Simulation summary

hybrid DFT (HSE06) run on triclinic WAs14O24 [P1] finished: computed least direct gap = 4.86 eV, density = 3.54 g/cm³, energy above competing phases = 87 meV/atom
hybrid DFT (HSE06) run on monoclinic BaPbAl4O8 (barium lead aluminum oxide) [Pm] finished: volume = 14.7 Å³/atom
DFT (r2SCAN) run on tetragonal GaCuSiSe4 [I-4], (100) surface finished: ionization energy = 5.61 eV
r²SCAN+rVV10 run on TiP-type HfAs finished: energy of formation = -1.17 eV/atom
a learned potential, at 300 K with vibrations, on a structure that the potential relaxed and DFT didn't run on Y3AlO6 [Cmc21] finished: volume at 300 K with vibrations by a learned potential = 13.04 Å³ per atom
DFT (r2SCAN) run on tetragonal Cs-Pb-Bi compound CsPb3Bi [I4mm] finished: density = 7.99 g/cm³, energy above competing phases = 7 meV/atom, cohesive energy = 2.53 eV/atom, states at Fermi level = 0.40 per eV per atom
r²SCAN+U run on tetragonal CuBa2Si2O7 [P-421m] finished: density = 4.59 g/cm³, energy above competing phases = 15 meV/atom
r²SCAN+rVV10 run on La2In3Bi3 [Pmmm], (011) surface finished: surface energy = 0.76 J/m2
hybrid DFT (HSE06) run on hexagonal CuSm3SiS7 [P63] (remark: 4f levels left out) finished: computed least direct gap = 2.76 eV
the Boltzmann equation for a metal (r²SCAN, scaled by Ziman's formula, with PBEsol's spin-orbit correction) run on tetragonal Zr2TaGe2 (zirconium tantalum germanide) [P4/mbm] finished: phonon-limited resistivity at 77 K by Ziman's formula in r2SCAN, with any correction for spin-orbit coupling = 3.03 μΩ cm
r²SCAN+U run on orthorhombic CuNiMnO4 (copper nickel manganese oxide) [Imma] (remark: without scattering by spins) finished: lattice thermal conductivity along a at 300 K by the Boltzmann equation in r2SCAN+U = 4.11 W/(m K), lattice thermal conductivity along b at 300 K by the Boltzmann equation in r2SCAN+U = 9.11 W/(m K), lattice thermal conductivity along c at 300 K by the Boltzmann equation in r2SCAN+U = 5.82 W/(m K), lattice thermal conductivity in its best direction at 300 K by the Boltzmann equation in r2SCAN+U = 9.11 W/(m K), mean lattice thermal conductivity with one isotope of each element at 300 K by the Boltzmann equation in r2SCAN+U = 6.38 W/(m K)
hybrid DFT (HSE06) run on orthorhombic InCuSeS [I212121] finished: computed least direct gap = 0.98 eV; vs observed: InCuSeS (alloy, I-42d): band gap 1.2 eV